DFT results

crystal; symmetry; case; expt.; theory; remark; result
tetragonal Li2SiN2; I4/mmm, #139; -; -; PBE; -; calculated band gap Eg 1.03 eV
L12 PtPd3; -; -; -; PBEsol; -; compression modulus 229 GPa
cubic gold; Fm-3m, #225; under 1.5 GPa pressure; Au (Fm-3m) at ambient pressure: bulk modulus 166 GPa (298 K); PET-OMAD-S (machine-learned potential); -; compression modulus 168 GPa
antiperovskite Ca3NGe; -; -; -; PBEsol; -; "density of states within about 0.2 eV of the Fermi energy 0.746 states/eV per atom; Hill shear modulus 40.61 GPa; Young's modulus (Voigt–Reuss–Hill average) 99.37 GPa; C11 108.1 GPa; C12 35.80 GPa; C44 43.89 GPa"
B2 LaMg; Pm-3m, #221; under uniaxial strain of +2% in the [001] direction; -; PBEsol; without LO-TO splitting; highest-frequency Γ mode without LO–TO splitting 203 cm^-1
Cu3Au-type Ir3Ta; -; -; -; SCAN; -; "density of states within about 0.2 eV of the Fermi energy 0.303 states/eV per atom; average Fermi velocity 6.869 10⁵ m/s"
purple plague (AuAl2); Fm-3m, #225; -; resistivity 7.9 μΩ cm (face-centred cubic); PBEsol; -; electrical resistivity at 300 K 5.8 uOhm cm
trigonal ordered AlP0.5Sb0.5; P3m1, #156; -; -; HSE06@PBE; -; calculated band gap Eg 0.89 eV
tetragonal platinum monosulfide; P4_2/mmc, #131; (001) in-plane biaxial strain of -3%; "unstrained PtS (P42/mmc): density 10.04 g/cm³ (300 K); unstrained PtS (cooperite, tetragonal, P42/mmc): a = 3.47, c = 6.11 Å"; r2SCAN; -; "lattice parameter along the a axis 3.391 Å; unit-cell edge length c 6.263 Å; D_calc 10.47 g/cm^3; average nearest-neighbor distance 2.308 Å; minimum first-shell distance around S 2.308 Å; longest S bond length in the first coordination shell 2.308 Å"
cubic ordered BeTe0.75S0.25; P-43m, #215; -; -; PET-OMAD-S (machine-learned potential); -; compression modulus 63 GPa
zincblende indium(III) phosphide; -; under uniaxial strain of -0.75% in the [001] direction; unstrained InP (F-43m): band gap 1.41 eV; PBE0@PBE; -; calculated band gap Eg 1.96 eV
cubic KRbTe; F-43m, #216; -; -; PBEsol; -; "polycrystalline transverse sound velocity 1.428 km/s; elastic-constant Debye temperature TD 131.4 K"
cubic LaN2; Fm-3m, #225; -; -; PBEsol; -; calculated band gap Eg 0.00 eV
otavite (cadmium carbonate); -; -; volume 11.39 Å³/atom (diffraction); PET-OMAD-S (machine-learned potential); -; mean atomic volume 11.4 Å³/atom
PdAuCu6; Fm-3m; -; -; PET-OMAD-S (machine-learned potential); -; "Hill shear modulus 55.51 GPa; Young's modulus (Voigt–Reuss–Hill average) 149.7 GPa; largest normal-mode wavenumber at the simulation cell's Brillouin-zone center 246.4 cm^-1; mixing enthalpy with respect to Pm-3m AuCu3 and Pm-3m PdCu3 -5.882 meV per atom; Voigt-Reuss-Hill Poisson ratio ν_VRH 0.348; isotropic aggregate VP 4.575 km/s"
rhombohedral TaAlC2; R-3m, #166; -; -; PBEsol; -; elastic-constant Debye temperature TD 608.2 K
tetragonal TaTiC2; P4/mmm, #123; -; -; r2SCAN; -; electrical resistivity at 300 K 15.3 uOhm cm
rock-salt HfC; Fm-3m; at 8 GPa; -; r2SCAN; -; density of states within about 0.2 eV of the Fermi energy 0.121 states/eV per atom
rock-salt NaBr; Fm-3m; -; C44 9.7 GPa (rock-salt, single crystal, 293 K), Poisson's ratio 0.26, longitudinal speed of sound 3.33 km/s (NaCl structure, polycrystal, derived from elastic constants and density, VRH average), transverse speed of sound 1.885 km/s (298 K), Debye temperature 224 K (calorimetric, from low-temperature T^3 dependence); PBE; -; "C44 9.57 GPa; Voigt-Reuss-Hill Poisson ratio ν_VRH 0.257; isotropic aggregate VP 3.332 km/s; polycrystalline transverse sound velocity 1.905 km/s; elastic-constant Debye temperature TD 208.6 K"
cubic RuWSi; F-43m, #216; -; -; rev-vdW-DF2; -; enthalpy of formation -0.11 eV atom⁻¹
rock-salt PbSe; Fm-3m; at 6 GPa; PbSe (Fm-3m) at ambient pressure: bulk modulus 50 GPa; PBE; -; compression modulus 72 GPa
hexagonal AlCu2Ag; P-6m2, #187; -; -; r2SCAN+D3(BJ)-ATM; -; enthalpy of formation 0.25 eV atom⁻¹
rhombohedral ordered Mg0.5Zn0.5Se; R-3m, #166; -; -; PBE; -; electron band mass 0.22 m₀
trigonal NbTaCN; P3m1, #156; -; -; MACE-MPA-0 (machine-learned potential); -; mean atomic volume 11.2 Å³/atom